With r2SCAN, we obtain for MoNiAs2 in P2_1/m a formation energy of -0.28 eV per atom.

With r2SCAN, we obtain for Li3Hf4As5 in R-3m (no spin) a formation energy of -0.96 eV per atom.

Calculations on NaLiN in I4/mmm with r²SCAN+rVV10 yield a formation energy of 0.00 eV per atom.

Calculations on Os2NbGa in Fm-3m with r2SCAN yield a formation energy of -0.31 eV per atom.

Calculations on NiF3 in P312 with r2SCAN yield a formation energy of -1.89 eV per atom.

With PBE, we obtain for EuMnO3 in Pnma a formation energy of -2.40 eV per atom.

Calculations on Cs2TlBiF6 in Fm-3m with r²SCAN+rVV10 yield a formation energy of -2.63 eV per atom.

Calculations on CrB3O6 in P6_3/m with r²SCAN+U yield a formation energy of -2.54 eV per atom.

Calculations on Fe2NiPd in P4/mmm with r2SCAN yield a formation energy of -0.09 eV per atom.

With r2SCAN, we obtain for LiSbSiO5 in Cc a formation energy of -2.29 eV per atom.

With PBEsol, we obtain for LiSmSe2 in R-3m a formation energy of -1.68 eV per atom.

As measured, BaY2CuO5 (Pnma) has a formation enthalpy of -2660 kJ/mol (orthorhombic Pnma, 298 K, dissolution calorimetry). Calculations on BaY2CuO5 in Pnma with r2SCAN yield a formation energy of -2.99 eV per atom.

With r²SCAN+U, we obtain for AlV2O4 in I4_1md a formation energy of -2.77 eV per atom.

With r²SCAN+U, we obtain for SrCrF6 in C2/m a formation energy of -3.31 eV per atom.

With r²SCAN+U, we obtain for Sr2Co2O5 in Pm a formation energy of -2.08 eV per atom.

Calculations on TlSc2O3Cl3 in P-3m1 with r²SCAN+rVV10 yield a formation energy of -2.52 eV per atom.

Experiment gives Nb2O5 (phase not stated) a formation enthalpy of -1905 kJ/mol (298 K). Calculations on B-Nb2O5 with PBE yield a formation energy of -2.65 eV per atom.

Calculations on Ba3TaO4(AsO4) in R3m with r2SCAN yield a formation energy of -2.87 eV per atom.

With PBE, we obtain for Ba2TaO3N in Cmcm (no spin) a formation energy of -2.48 eV per atom.

Calculations on NaAl2H7 in Imma with r2SCAN yield a formation energy of -0.14 eV per atom.

Calculations on cubic Tl2HfCl6 in Fm-3m with PBE yield a formation energy of -1.57 eV per atom.

Calculations on LaUN2 in R-3m with PBE yield a formation energy of -1.34 eV per atom.

Calculations on thortveitite-type In2Si2O7 with HSE06 yield a formation energy of -2.35 eV per atom.

With r2SCAN, we obtain for GdScAl6 in Fm-3m a formation energy of -0.43 eV per atom.

Calculations on Rb2MnCl6 in P-3m1 with PBE yield a formation energy of -1.45 eV per atom.

With r²SCAN+rVV10, we obtain for CsInS2 in R-3m a formation energy of -1.11 eV per atom.

With r²SCAN+rVV10, we obtain for Sr5Pb2S2I10 in P3m1 a formation energy of -1.64 eV per atom.

With HSE06, we obtain for Ag2BrCl in P3m1 a formation energy of -0.57 eV per atom.

Calculations on K4NiP2 in R-3m with r²SCAN+rVV10 yield a formation energy of -0.39 eV per atom.

With r2SCAN, we obtain for SrPdGe in Pnma a formation energy of -0.70 eV per atom.

With HSE06, we obtain for Ba2TiOF6 in Cc a formation energy of -3.84 eV per atom.

With r2SCAN, we obtain for TiBeP in P4/nmm a formation energy of -0.69 eV per atom.